How well do first-principles methods describe Nd2MoO4(SeO3)2 (P-1)?

Volume. Experiment gives 14.46 Å³/atom (293 K, diffraction). Calculations give 14.62 Å³/atom with r2SCAN.